DFT-PBEsol gives a (010) film of Sc3In2Se6 (about 12 Å thick (on the ordered crystal's own axes), with Bi for the outermost In) a mean nearest-neighbour distance of 2.655 angstrom, a thickness between the outermost atoms of 9.840 angstrom and a nearest-neighbor distance between a substituted site and the rest of the film of 2.816 angstrom. DFT-r2SCAN predicts that Ru6Co8CuAg (space group P1) (remark: doubtful: it includes the strain energy of another functional's geometry) has an E_form of 0.24 eV per atom. DFT-r2SCAN gives Al-site Si in LaNiAl (space group #14) (substitution level 1/8) a D(E) averaged from about 0.4 eV below to about 0.4 eV above E_F of 0.546 states/eV per atom. DFT-HSE06 predicts that YURh4B4C2 (space group #65) has a D(E) averaged from about 0.4 eV below to about 0.4 eV above E_F of 0.173 states/eV per atom, a spin polarization around the Fermi energy of 9.47 % and a maximum atom-resolved spin moment of 1.946 Bohr magnetons. DFT-HSE06 gives beta-silver aluminate a unit-cell parameter a of 5.451 angstrom, a lattice parameter b of 6.976 angstrom and a cell parameter along the c axis of 5.406 angstrom. Measurements on it find a = 5.431, b = 6.98, c = 5.375 Å (diffraction, on the paper's own axes). HSE12 gives MgGa2 (space group #139) a D(E) averaged from about 0.4 eV below to about 0.4 eV above E_F of 0.335 states/eV per atom. DFT-HSE06 predicts that Co substituting for Ca in Ca2Ta2O7 (space group Fd-3m) (1 in 8) (remark: doubtful) has a calculated largest gap near E_F of 3.642 eV. DFT-r2SCAN predicts that a (0 0 1) slab of LiPoO2Br (space group #11) (film thickness 7.2 Å) has a valence band maximum below the vacuum level of 6.01 eV.